First-principles data

| formula | symmetry | observed | functional | result |
|---|---|---|---|---|
| AlMg2Ba | Cmcm, #63 | - | r2SCAN meta-GGA | mean Bader basin volume V_Bader of Ba 33.1 Å³; mean Bader basin volume V_Bader of Mg 17.9 Å³; mean Bader basin volume V_Bader of Al 53.5 Å³ |
| BaSrMgTaO6 | F-43m | - | r2SCAN meta-GGA | number of electrons in occupied 5p states per Ba atom 5.9; normalized first moment of the occupied Ba 5p projected density of states about EF -10.03 eV; number of electrons in occupied 5d states per Ta atom 2.4; normalized first moment of the occupied Ta 5d projected density of states about EF -3.26 eV; number of electrons in occupied 2p states per O atom 5.1; normalized first moment of the occupied O 2p projected density of states about EF -1.80 eV |
| Pd13S3 | Fd-3m | - | r2SCAN meta-GGA | free-carrier plasma energy without interband screening 2.85 eV; plasmonic quality factor −ε1/ε2 at 633 nm 0.20; solar absorptivity of the opaque material 39 %; visible light transmittance of a 10 nm film 28 %; interband ε2 averaged over 800–2500 nm 47 |
| AuV2C | P6_3/mmc, #194 | - | r2SCAN meta-GGA | formation enthalpy -0.44 eV per atom |
| CuSc3C4 | Immm, #71 | - | r2SCAN meta-GGA | CIELAB lightness 70; redness (a*) 5; b* (CIELAB color) 9; C* 10 |
| Pd3CaAs2 | C2/m, #12 | - | r2SCAN meta-GGA | Pd–As nearest-neighbor distance 2.41 angstrom; Ca–As nearest-neighbor distance 3.04 angstrom; Ca–Pd nearest-neighbor distance 3.09 angstrom |
| FeMn2 | C2/c, #15 | - | r2SCAN meta-GGA | mean Bader basin volume V_Bader of Mn 12.6 Å³; mean Bader basin volume V_Bader of Fe 13.5 Å³ |
| Ga4AgMg3 | Immm, #71 | - | r2SCAN meta-GGA | hyperbolic bandwidth 0.00 eV; interband ε2 averaged over 800–2500 nm 56 |
| U2O3Cl4 | C2/m, #12 | - | r2SCAN+rVV10 | E(VB) − E(VB−1) in the spin channel of the valence-band maximum 0.02 eV |
| AuNiZr | I4mm, #107 | - | r2SCAN meta-GGA | DOS at EF with SOC 0.39 per eV per atom |
| PtRhNi2 | I-4m2, #119 | - | r2SCAN meta-GGA | Ni–Pt nearest-neighbor distance 2.60 angstrom; Ni–Rh nearest-neighbor distance 2.60 angstrom |
| Li2ThAs2O8 | P2_1/c, #14 | - | HSE06 hybrid DFT | calculated energy gap 6.25 eV |
| AgGa | R-3m | - | r2SCAN meta-GGA | mean Bader basin volume V_Bader of Ag 17.8 Å³; mean Bader basin volume V_Bader of Ga 16.4 Å³ |
| FeKCs2F6 | Fm-3m, #225 | - | r2SCAN+U | B/G 2.02; longitudinal wave velocity 3.95 km s⁻¹; speed of sound (transverse waves) 2.16 km s⁻¹; Debye-averaged speed of sound 2.41 km s⁻¹; θD 271 K; minimum lattice contribution to the thermal conductivity 0.66 W/(m·K) |
| Pu2NpF11 | Ibam, #72 | - | r2SCAN+U | magnetic polarization J 0.57 T; P(EF) 100 % |
| Ni7Mn3Ge2 | I4/mmm, #139 | - | r2SCAN meta-GGA | formation enthalpy -0.26 eV per atom |
| AlSr2Si | Amm2, #38 | - | r2SCAN meta-GGA | real permittivity ε′ at 633 nm 2.2; imaginary part of the dielectric function at 633 nm 16 |
| C54 Al2Ru | - | band gap 0.3 eV (polycrystal, 95% dense, Arrhenius fit of resistivity above 500 K) | HSE06 hybrid DFT | calculated smallest valence-to-conduction band separation at the same k-point 1.71 eV; calculated energy gap including spin-orbit interaction 0.58 eV |
| C12H10MnN4O10 | C2/c, #15 | - | r2SCAN+rVV10 | mean Mn spin magnetic moment including the spin polarization it induces 5 μB |
| VNpSrO6 | P312, #149 | - | r2SCAN+U | number of electrons in occupied 2p states per O atom 4.7; occupied O 2p band center relative to the valence band maximum -3.61 eV |
| Tl2IrF6 | P-3m1 | - | r2SCAN meta-GGA | E(VB) − E(VB−1) in the spin channel of the valence-band maximum 0.00 eV |
| ordered BaIn0.5Al0.5 | Amm2, #38 | - | r2SCAN meta-GGA | ρλ product along the least favorable axis 73.1 ×10⁻¹⁶ Ω m² |
| POCl3 | Pnma, #62 | - | r2SCAN+rVV10 | mean atomic volume 23.5 A^3/atom |
| IrMgSr2O6 | I4/m, #87 | - | r2SCAN meta-GGA | m* of holes parallel to the (001) plane 1.7 m_e |